DFT results

Au5Bi [R32, no. 155]; DFT-PBE; atomic volume 20 Å³/atom
Ir2P [Fm-3m]; PET-OMat-S (machine-learned potential); atomic volume 15 Å³/atom [experiment: volume = 14.19 Å³/atom (diffraction)]
Zn4S3O [P-43m, no. 215]; MACE-MPA-0 (machine-learned potential); atomic volume 18 Å³/atom
Na2FeCdAs2 [P-4m2]; DFT-PBEsol; atomic volume 21 Å³/atom
Fe2O3 (ferric oxide) [R-3c, no. 167]; DFT-PBEsol; atomic volume 8 Å³/atom [experiment: Fe2O3 (C2/c): volume = 10.07 Å³/atom (293 K, diffraction)]
Cd (cadmium) [I4/mmm, no. 139]; PET-OMat-S (machine-learned potential); atomic volume 23 Å³/atom [experiment: Cd (P63/mmc): volume = 21.59 Å³/atom (diffraction)]
InGaAl6As8 [Imm2, no. 44]; DFT-r2SCAN; atomic volume 24 Å³/atom
InAlS3 [R3c, no. 161]; DFT-PBE; atomic volume 20 Å³/atom
Fe2CoNi [P4/mmm, no. 123]; EAM (force field); atomic volume 11 Å³/atom
hexagonal close-packed yttrium; PET-OMat-S (machine-learned potential); atomic volume 33 Å³/atom [experiment: volume = 33.18 Å³/atom (diffraction)]
SiGeO4 [C2221]; MACE-MPA-0 (machine-learned potential); atomic volume 16 Å³/atom
CdHg2ZnS4 [Cm, no. 8]; Stillinger-Weber (force field); atomic volume 24 Å³/atom
Sc3Al2InN6 [Cm, no. 8]; PET-MAD-S 1.6+D3(BJ) (machine-learned potential); atomic volume 10 Å³/atom
orthorhombic barium chloride; PET-OMAD-S (machine-learned potential); atomic volume 28 Å³/atom [experiment: volume = 29.24 Å³/atom (diffraction)]
FeBr3 [R-3]; rev-vdW-DF2; atomic volume 27 Å³/atom
zinc blende SiGe; DFT (LDA); atomic volume 21 Å³/atom
Fe2CoAu [Pmmm, no. 47]; DFT-PBEsol; atomic volume 13 Å³/atom
AlGaAs2 [P4/mmm, no. 123]; DFT-PBE; atomic volume 19 Å³/atom
2H-germanium; GFN1-xTB (tight binding); atomic volume 24 Å³/atom [experiment: Ge (Fd-3m): volume = 22.63 Å³/atom (diffraction)]
IrCu [P4/mmm, no. 123]; MACE-MPA-0 (machine-learned potential); atomic volume 13 Å³/atom
half-Heusler TiNiSi; SevenNet-l3i5 (machine-learned potential); atomic volume 14 Å³/atom [experiment: TiNiSi (Pnma): volume = 13.19 Å³/atom (diffraction)]
In2S3 (indium sulfide) [R-3c, no. 167]; PET-MAD-S 1.6 (machine-learned potential); atomic volume 22 Å³/atom [experiment: volume = 21.83 Å³/atom (diffraction)]
Mg3SnPb2S3Se3 [Cm, no. 8]; PET-OMat-S (machine-learned potential); atomic volume 24 Å³/atom
CdI2-type cobalt dioxide; PBE+D3(BJ); atomic volume 10 Å³/atom [experiment: CoO2 (Cm): volume = 10.12 Å³/atom (diffraction)]